When GeSe (Pnma) is measured, the band gap is 1.0 eV (single crystal, optical absorption). With HSE06@PBE, we obtain for orthorhombic germanium monoselenide a calculated band gap of 1.1 eV.

Calculations on a neutral Cu interstitial in Ge3Si7 [R3m] (30-atom cell) with GGA-PBEsol yield a calculated gap between filled and empty levels of 0.000 eV.

With SevenNet-0 (machine-learned potential), we obtain for MgCuZn2O4 [Pm] an elastic Debye temperature of 361.5 K.

With PET-MAD-S 1.6 (machine-learned potential), we obtain for tetragonal ScTh [P4/mmm, tetragonal] a bulk modulus of 49 GPa.

When FeN (F-43m) is measured, the volume is 9.99 Å³/atom (diffraction). Calculations on zinc-blende iron mononitride with GGA-PBE yield a volume of 9 Å³/atom.

With DFT-LDA, we obtain for a neutral silicon vacancy defect in β-molybdenum disilicide (27-atom cell, Si-rich) (remark: doubtful: it includes the strain energy of another functional's geometry) a formation energy of 2.1 eV.

Calculations on the (111) facet of cubic Te (tellurium) [Pm-3m, cubic] (7.3 Å film) with r²SCAN (remark: doubtful) yield a density of states within about 0.2 eV of the Fermi level of 0.755 states/eV per atom.

Experimentally, Mg (P63/mmc) has a mean surface energy of 0.79 J/m². With PBE+D3(BJ), we obtain for the (0001) facet of hexagonal close-packed magnesium metal (15.5 Å film) (remark: doubtful: it includes the strain energy of another functional's geometry) a surface energy of 0.8 J/m2.

With GGA-PBEsol, we obtain for a neutral calcium vacancy defect in PbCl2-type calcium fluoride (24-atom cell) a net spin moment of the cell of 2 μB and a largest spin moment on one atom of 0.344 μB.

With DFT-LDA, we obtain for a neutral nickel vacancy defect in tetragonal Al$_2$Ni [I4/mmm, tetragonal] (27-atom cell, Ni-rich) (remark: doubtful: it includes the strain energy of another functional's geometry) a formation energy of 1.8 eV.

Calculations on silicon incorporated on the antimony sublattice in GaSb (gallium antimonide) (1 in 16) with PBE+D3(BJ) (remark: doubtful: it includes the strain energy of another functional's geometry) yield a substitution energy of 0.5 eV.

In the lab, In0.5Ga0.5N (alloy, wurtzite, P63mc) shows a band gap of 1.75 eV (film, 295 K, optical absorption). With GGA-PBE, we obtain for the (11-20) facet of rhombohedral ordered In$_{0.5}$Ga$_{0.5}$N [R3m, rhombohedral] (10.2 Å film) a calculated smallest direct gap of 0.667 eV.

With GGA-PBEsol, we obtain for the (100) facet of tetragonal NbO$_4$V [I-4m2, tetragonal] (3.9 Å film) a surface energy of 0.6 J/m2.

Experiment gives AlP (F-43m) a band gap of 2.45 eV (zincblende, 298 K, indirect). With r2SCAN0, we obtain for cubic aluminium phosphide a calculated band gap of 3.2 eV.

Calculations on triclinic Li$_6$S$_3$Sb$_2$Se$_3$ [P1, triclinic] with LAK (remark: doubtful) yield an electron effective mass of 0.92 m_e.

With GGA-PBEsol, we obtain for InAl2GaAs3Sb [Cm] a volume of 26 Å³/atom.

Calculations on the (11-20) surface of CuGaSSe [P3m1] (3.9 Å film) with PET-OMat-S (machine-learned potential) yield a surface energy of 0.1 J/m2.

Calculations on a neutral germanium-on-silicon antisite in orthorhombic Ge$_4$SiSn [Imm2, orthorhombic] (30-atom cell) with GGA-PBE yield a calculated gap between filled and empty levels of 0.055 eV.

Calculations on the (100) facet of orthorhombic CoRuSi$_2$V$_2$ [Pmn2$_1$, orthorhombic] (7.4 Å film) with r²SCAN yield a density of states within about 0.2 eV of the Fermi level of 0.727 states/eV per atom.

Calculations on a free-standing 2D crystal of orthorhombic CeTe$_3$ (cerium tritelluride) [Cmcm, orthorhombic] (1 layer) with DFT-LDA (remark: doubtful: it includes the strain energy of another functional's geometry) yield a formation energy of -0.9 eV/atom.

With r²SCAN, we obtain for the (010) facet of monoclinic ordered Ga$_{0.5}$Al$_{0.5}$N [Cm, monoclinic] (4.8 Å film) a calculated smallest direct gap of 1.963 eV.

With r2SCAN+rVV10, we obtain for neutral interstitial scandium in rhombohedral Sc$_2$O$_3$ (scandia) [R-3c, rhombohedral] (40-atom cell) (remark: doubtful) a net spin moment of the cell of 0.000 μB and a largest spin moment on one atom of 0.000 μB.

Calculations on a neutral Mg-on-Zn antisite in Mg2AgZn [Fm-3m] (32-atom cell) with r²SCAN yield a density of states within about 0.4 eV of the Fermi level of 0.252 states/eV per atom.

With MACE-MPA-0 (machine-learned potential), we obtain for CaZnO2 [Cmmm] a formation energy of -2.2 eV/atom.

With SCAN, we obtain for the (10-10) surface of wurtzite MgTe [P63mc] (4.0 Å film) an ionization potential of 6.1 eV.

Calculations on the (001) facet of α-molybdenum digermanide (8.5 Å film) with GGA-PBEsol yield a work function of 4.0 eV.

Calculations on the (010) surface of NaNO2 [Imm2] (13.6 Å film) with PET-MAD-S 1.6 (machine-learned potential) yield a surface energy of 0.4 J/m2.

Calculations on a neutral strontium vacancy defect (7-fold site) in orthorhombic S$_4$SnSr$_2$ [Ama2, orthorhombic] (28-atom cell) with r²SCAN yield a calculated widest gap near the Fermi level of 1.929 eV and a calculated gap between filled and empty levels of 1.929 eV.

With r²SCAN, we obtain for the (11-20) facet of rhombohedral CrLiSSe [R3m, rhombohedral] (5.4 Å film) (remark: doubtful: it includes the strain energy of another functional's geometry) a surface energy of 1.0 J/m2.

Calculations on a neutral hafnium vacancy defect in B1 hafnium mononitride (32-atom cell, N-rich) with SevenNet-l3i5 (machine-learned potential) yield a formation energy of -1.5 eV.

Calculations on a thin film exposing the (001) face of AgCl (silver(I) chloride) (about 11 Å thick) with SCAN yield an ionization potential of 5.8 eV.

With GGA-PBEsol, we obtain for a neutral Mn vacancy in B2 MnPd [Pm-3m] (32-atom cell) a density of states within about 0.4 eV of the Fermi level of 0.566 states/eV per atom, a spin polarisation near the Fermi level of -2.51 %, a net spin moment of the cell of 4.221 μB and a largest spin moment on one atom of 3.804 μB.